Simulation summary

Calculations on AlIrV2O8 (Cmm2) with r²SCAN+U yield a volume of 9.7 Å³/atom.

Calculations on the Ca-Fe-Al compound Ca2Fe9Al8 (#166) with r2SCAN yield a volume of 14.8 Å³/atom.

With HSE06+D3, we obtain for BiCuOI2 (#129) a volume of 23.8 Å³/atom.

With r²SCAN+rVV10, we obtain for the potassium yttrium zirconium selenide K6YZr4Se10 (#160) a volume of 27.3 Å³/atom.

Calculations on the yttrium ruthenium antimonide YRu2Sb (#225) with r²SCAN+rVV10 yield a volume of 17.4 Å³/atom.

Calculations on the calcium nickel oxide CaNi3O7 (#148) with r²SCAN+U+rVV10 yield a volume of 11.1 Å³/atom.

In experiments on PbZnF6 (R-3), the volume is 13.86 Å³/atom (diffraction). With r²SCAN+rVV10, we obtain for the lead zinc fluoride PbZnF6 (#148) a volume of 13.2 Å³/atom.

Calculations on HgAl2SiO6 (C2) with r2SCAN yield a volume of 10.8 Å³/atom.

Calculations on SrLa2Ge2Si (#63) with r2SCAN yield a volume of 27.1 Å³/atom.

Calculations on the Mn-Pd-In compound MnPd4In (#10) with r2SCAN yield a volume of 15.7 Å³/atom.

Calculations on Nd5NSe4 (C2/m) with PBEsol yield a volume of 23.8 Å³/atom.

With r²SCAN+D4, we obtain for LaSbSe4 (#11) a volume of 25.2 Å³/atom.

Calculations on the titanium tin oxide TiSn2O4 (#135) with r²SCAN+rVV10 yield a volume of 15.2 Å³/atom.

With r2SCAN, we obtain for the strontium palladium oxide SrPdO3 (#61) a volume of 13.6 Å³/atom.

With r²SCAN+rVV10, we obtain for GdO (P63/mmc) a volume of 14.7 Å³/atom.

Calculations on the indium rhenium nitride InRe3N6 (#182) with r2SCAN yield a volume of 11.8 Å³/atom.